{"formula": "cubic LaH2", "case": "+3% (110) biaxial strain, out-of-plane dimension fixed", "xc": "HISS", "electronic density of states near the Fermi level (within about 0.2 eV) [states/eV per atom]": 0.252, "mean Fermi velocity ⟨vF⟩ [10⁵ m/s]": 6.485, "total energy per atom referenced to zero strain [meV per atom]": 13.49, "average of the two in-plane principal stresses (tension taken as positive) [GPa]": 4.514}
{"formula": "Zn4Pd2La3Ca", "sg": "C2, no. 5", "xc": "PBEsol", "formation energy [eV per atom]": -0.48}
{"formula": "SnZnCu2S2Se2", "sg": "C2, no. 5", "xc": "HSE06", "calculated energy band gap [eV]": 0.98}
{"formula": "hexagonal delafossite CuScO2", "case": "uniaxial strain ε = +2% along [0001]", "xc": "r2SCAN", "cell parameter a [angstrom]": 3.195, "lattice parameter c [angstrom]": 11.58, "density ρ [g/cm3]": 4.560, "mean nearest-neighbour (NN) spacing [angstrom]": 1.915, "minimum first-shell coordination distance d_min of O [angstrom]": 1.846, "distance from oxygen to the furthest atom in its first coordination sphere [angstrom]": 1.846, "observed": "unstrained CuScO2 (P63/mmc): a = 3.215, c = 11.386 Å (290 K, diffraction)"}
{"formula": "InYSe3", "sg": "Pnma, no. 62", "xc": "r2SCAN", "ε(0)": 28.9}
{"formula": "SnTiS2Se2", "sg": "P-3m1, no. 164", "xc": "rVV10", "second-order elastic constant C44 [GPa]": 6.59, "ν (Hill average)": 0.291}
{"formula": "Ge7C", "sg": "Pmm2, no. 25", "xc": "PBEsol", "electronic density of states near the Fermi level (within about 0.2 eV) [states/eV per atom]": 0.071, "G_Hill [GPa]": 55.54, "isotropic Young's modulus in the Voigt–Reuss–Hill (VRH) scheme [GPa]": 135.5, "ν (Hill average)": 0.220, "Vickers hardness HV from an empirical formula [GPa]": 8.386, "longitudinal sound speed in the polycrystalline material [km/s]": 5.304}
{"formula": "Cu3Ga2ScO6", "sg": "C2/m, no. 12", "xc": "r2SCAN", "density ρ [g/cm3]": 5.630, "mean nearest-neighbour (NN) spacing [angstrom]": 1.894, "cell parameter a [angstrom]": 5.293, "unit cell dimension b [angstrom]": 9.165, "lattice parameter c [angstrom]": 5.994, "lattice angle β of the conventional cell [deg]": 107.1}
{"formula": "Sn2ScY", "sg": "Amm2, no. 38", "xc": "SevenNet-0 (machine-learned potential)", "incompressibility [GPa]": 64}
{"formula": "InCa2KBr6", "sg": "R3, no. 146", "xc": "MACE-MPA-0 (machine-learned potential)", "G_Hill [GPa]": 7.36, "isotropic Young's modulus in the Voigt–Reuss–Hill (VRH) scheme [GPa]": 19.46, "second-order elastic constant C11 [GPa]": 30.08, "second-order elastic constant C12 [GPa]": 17.31, "second-order elastic constant C13 [GPa]": 13.56, "second-order elastic constant C33 [GPa]": 20.70}
{"formula": "OsNaCsO4", "sg": "I-4, no. 82", "xc": "HSE06", "calculated smallest direct gap [eV]": 2.639}
{"formula": "RbLiWO4", "sg": "I-4", "case": "on the lattice of CsLiWO4", "xc": "HSE06", "calculated smallest direct gap [eV]": 6.054}